Calculations on NbI₅ (P1̄, #2) with rev-vdW-DF2 (remark: not checked against measurements; has imaginary modes) yield a formation energy per atom (from solid Nb and I₂ gas) of -0.77 eV atom⁻¹.

Experimentally, Ti2O3 (α, R-3c) has a formation enthalpy of -3.15 eV/atom (298 K). Calculations on Th2S3-type Ti₂O₃ with r²SCAN+rVV10//rev-vdW-DF2 (remark: not checked against measurements) yield a formation energy per atom of -3.25 eV atom⁻¹.

Calculations on TiSi2-type Al₂Ru with rev-vdW-DF2 yield a formation energy per atom of -0.69 eV atom⁻¹.

With rev-vdW-DF2, we obtain for Nb₃P (P4₂/n, #86) (remark: not checked against measurements) a formation energy per atom (from solid Nb and black phosphorus) of -0.66 eV atom⁻¹.

Measurements on HfC (Fm-3m) find a formation enthalpy of -230.3 kJ/mol, or -1.193 eV/atom (B1, 298 K). Calculations on HfC (Fm3̄m, #225) with r2SCAN meta-GGA yield a formation energy per atom of -1.16 eV atom⁻¹.

Calculations on Ru₂P (Pnma, #62) with RPBE//rev-vdW-DF2 (remark: not checked against measurements; has imaginary modes) yield a formation energy per atom (from solid Ru and black phosphorus) of -0.40 eV atom⁻¹.

When CoSi (P213) is measured, the formation enthalpy is -100.4 kJ/mol (298 K). With rev-vdW-DF2, we obtain for B20 CoSi (P2₁3, #198) a formation energy per atom of -0.58 eV atom⁻¹.

With r²SCAN+rVV10//rev-vdW-DF2, we obtain for orthorhombic Zr₃N₄ (remark: not checked against measurements) a formation energy per atom of -1.88 eV atom⁻¹.

Measurements on Ti2N (P42/mnm) find a formation enthalpy of -397.4 kJ/mol (handbook value quoted as experimental). Calculations on Ti₂N (P4₂/mnm, #136) with PBEsol on rescaled r²SCAN geometries yield a formation energy per atom of -1.47 eV atom⁻¹.

Calculations on Mo8P5 (Pm) with r²SCAN+rVV10//rev-vdW-DF2 (remark: not checked against measurements) yield a formation energy per atom (from solid Mo and black phosphorus) of -0.53 eV atom⁻¹.

Experimentally, TaSi2 (P6422) has a formation enthalpy of -28.5 kcal/mol (hexagonal, 298 K). With optB88-vdW//rev-vdW-DF2, we obtain for C40 TaSi₂ (P6₄22, #181) a formation energy per atom of -0.33 eV atom⁻¹.

Measurements on TaN (hexagonal) find a formation enthalpy of -252.5 kJ/mol. Calculations on TaN (P6̄2m, #189) with RPBE//rev-vdW-DF2 (remark: not checked against measurements) yield a formation energy per atom of -0.98 eV atom⁻¹.

In experiments on CoF3 (rhombic), the formation enthalpy is -811 kJ/mol. Calculations on CoF₃ (R3̄c, #167) with rev-vdW-DF2 (remark: not checked against measurements; open d shells are described poorly without a U) yield a formation energy per atom of -1.84 eV atom⁻¹.

Calculations on MoOCl3 (P21/c) with rev-vdW-DF2 (remark: not checked against measurements; has imaginary modes; open d shells are described poorly without a U) yield a formation energy per atom (from solid Mo and O₂ gas and Cl₂ gas) of -1.30 eV atom⁻¹.

With rev-vdW-DF2, we obtain for triclinic RuP₄ (remark: not checked against measurements) a formation energy per atom (from solid Ru and black phosphorus) of -0.47 eV atom⁻¹.

In the lab, Ti5Si3 (P63/mcm) shows a formation enthalpy of -580 kJ/mol (298 K). Calculations on Ti₅Si₃ (P6₃/mcm, #193) with PBEsol on rescaled r²SCAN geometries yield a formation energy per atom of -0.83 eV atom⁻¹.

Experimentally, HfN (Fm-3m) has a formation enthalpy of -88.2 kcal/mol (B1, 298 K). With RPBE on rescaled r²SCAN geometries, we obtain for HfN (Fm3̄m, #225) a formation energy per atom of -1.49 eV atom⁻¹.

Experimentally, Co2Si (Pnma) has a formation enthalpy of -27.6 kcal/mol (298 K, listed as formation energy). With optB88-vdW//rev-vdW-DF2, we obtain for Co2Si (Pnma) (remark: a lower electronic state may exist) a formation energy per atom of -0.37 eV atom⁻¹.

Calculations on hexagonal RhB with r²SCAN+rVV10//rev-vdW-DF2 (remark: not checked against measurements) yield a formation energy per atom of -0.43 eV atom⁻¹.

In experiments on Sc2O3 (Ia-3), the formation enthalpy is -1908.3 kJ/mol, or -3.9556 eV/atom (cubic, 298 K). With RPBE//rev-vdW-DF2, we obtain for cubic Sc₂O₃ (remark: not checked against measurements) a formation energy per atom of -3.35 eV atom⁻¹.

In the lab, MoN (phase not stated) shows a formation enthalpy of -70 kJ/mol. Calculations on δ-MoN (P6₃mc, #186) with RPBE//rev-vdW-DF2 (remark: not checked against measurements) yield a formation energy per atom of -0.22 eV atom⁻¹.

Experimentally, Al3Ti (γ, I4/mmm) has a formation enthalpy of -0.3687 eV/atom. Calculations on Al₃Ti (I4/mmm, #139) with r²SCAN+rVV10 on rescaled r²SCAN geometries yield a formation energy per atom of -0.44 eV atom⁻¹.

With r²SCAN+rVV10//rev-vdW-DF2, we obtain for C36 NbZn2 (P63/mmc) (remark: not checked against measurements) a formation energy per atom of -0.24 eV atom⁻¹.

Experiment gives Pt3O4 (phase not stated) a formation enthalpy of -0.242 eV/atom (298 K). Calculations on Pt3O4 (Pm-3n) with r²SCAN+rVV10//rev-vdW-DF2 (remark: not checked against measurements; open d shells are described poorly without a U) yield a formation energy per atom of -0.58 eV atom⁻¹.